Computed values

Formula & Symmetry & System & Method & Remark & Result & expt. \\
\hline
CrPd$_3$Au$_2$ & P2/m & - & LDA & - & density of states N(E) averaged over approximately E$_F$ ± 0.4 eV 0.889 states/eV per atom; highest spin moment of any atom 3.067 μB & - \\
Ca$_4$Ag$_3$Bi & R$\bar{3}$m & - & HISS & - & bulk modulus K 33 GPa & - \\
delta-Pd$_2$Al$_3$ & P$\bar{3}$m1 & - & r2SCAN & - & density of states N(E) averaged over approximately E$_F$ ± 0.4 eV 0.224 states/eV per atom & - \\
Co$_{12}$Ni$_3$Pd & P$\bar{6}$m2 & - & r2SCAN & doubtful: it includes the strain energy of another functional's geometry & ΔH$_f$ 0.01 eV per atom & - \\
Ca$_2$PdIn (1 1 0) & P4/mmm & thickness t = 5.0 Å & PBEsol & - & density of states N(E) averaged over approximately E$_F$ ± 0.2 eV 0.490 states/eV per atom & - \\
Y$_2$ScN$_3$ (0 1 0) & Immm & thickness t = 9.5 Å & r2SCAN+SOC & - & surface energy per unit area 1.13 J/m2 & - \\
CdCo2F6 & P-31m & (10-10) surface, 9.0 Å film & HSE06 & - & ionization potential 7.24 eV & - \\
Au$_2$Rh$_2$Ge$_2$Se$_7$S & Cm & - & MACE-MPA-0 (machine-learned potential) & - & ΔH$_f$ -0.27 eV per atom & - \\
Ca$_4$Ni$_3$Bi$_8$ & P$\bar{4}$m2 & - & HSE06 & - & density of states N(E) averaged over approximately E$_F$ ± 0.4 eV 0.532 states/eV per atom & - \\
Zr$_6$CO & R32 & V$_{Zr}^{0}$ (next to 2 O), 32 atoms per supercell, pure elements as reference & PBEsol & - & E$_{form}$ 2.87 eV & - \\
La$_2$Pt$_3$Al$_4$Sn & P$\bar{4}$m2 & Ga$_{Sn}$, on 1 of 4 sublattice sites & HSEsol & - & density of states N(E) averaged over approximately E$_F$ ± 0.4 eV 0.490 states/eV per atom & - \\
Hf$_3$TiNi$_2$Si$_4$ & Amm2 & - & MACE-MPA-0 (machine-learned potential) & - & bulk modulus K 157 GPa & - \\
Co2N & - & (100) film, about 8 Å thick, with Ir for the outermost Co & PBEsol & - & mean nearest-neighbor separation 1.883 angstrom; vertical distance between the top and bottom atoms 7.903 angstrom; first-neighbor distance from a substitutional site to the film's host atoms 1.996 angstrom & - \\
1T-TiS$_2$ & P$\bar{3}$m1 & - & r2SCAN+D3(BJ) & - & unit-cell parameter a 3.403 angstrom; c 5.698 angstrom & a = 3.407, c = 5.695 Å (C6 (CdI2 type), 298 K, near-stoichiometric, slightly Ti-rich) \\
Hf4ZrC5 & I4/m & (110) surface, 15.5 Å film & r2SCAN+SOC & doubtful: it includes the strain energy of another functional's geometry & surface energy per unit area 2.83 J/m2 & - \\
Ta3CSe3 & - & neutral C vacancy in a sheet, 28-atom cell, from the pure elements & BEEF-vdW & doubtful: it includes the strain energy of another functional's geometry & E$_{form}$ 2.24 eV & - \\
Hf$_2$Ti$_2$SnS$_{10}$ & C2/m & free-standing 2D crystal, 1-layer slab & HSE12s & - & theoretical direct band gap 1.762 eV; m$_h$* (harmonic average over directions) 0.315 m_0 & - \\
La2NiS & Cmcm & (001) surface, 6.2 Å film & SevenNet-0 (machine-learned potential) & - & surface energy per unit area 0.83 J/m2 & - \\
YScInAl & P4mm & - & HSE06 & - & density of states N(E) averaged over approximately E$_F$ ± 0.4 eV 0.445 states/eV per atom & - \\
BaSr$_4$Ca$_8$ & C2/m & - & PBEsol & - & density of states N(E) averaged over approximately E$_F$ ± 0.4 eV 1.334 states/eV per atom; Hill-averaged shear modulus G$_H$ 6.91 GPa; VRH-averaged elastic modulus E 17.96 GPa; Poisson's ratio (Voigt–Reuss–Hill average) 0.300; longitudinal acoustic velocity (polycrystalline average) 3.255 km/s; speed of sound (shear waves, polycrystal) 1.740 km/s & - \\
UWC2 & Pnma & - & r2SCAN & - & unit-cell parameter a 5.629 angstrom; unit-cell parameter b 3.223 angstrom; c 11.02 angstrom; mass density 14.81 g/cc; mean nearest-neighbor separation 2.202 angstrom; minimum distance between any two atoms 2.144 angstrom & a = 5.629, b = 3.251, c = 10.974 Å (on the paper's own axes) \\
Heusler HfPd2Sn & Fm-3m & (110) surface, 6.9 Å film & optB88-vdW & - & density of states N(E) averaged over approximately E$_F$ ± 0.2 eV 0.774 states/eV per atom & - \\
LaAg$_8$Cu$_4$ & C2/m & Au$_{Ag}$ (14-fold site), on 1 of 16 sublattice sites & r2SCAN & - & unit-cell parameter a 10.55 angstrom; unit-cell parameter b 9.209 angstrom; c 5.195 angstrom; average distance from the dopant site to its 14 nearest neighbors 2.988 angstrom; lattice volume change on a per-atom basis 0.035 % & - \\
ZrF$_4$ & Ccce & free-standing 2D crystal, number of layers: 3 & LDA & - & EA 4.59 eV & - \\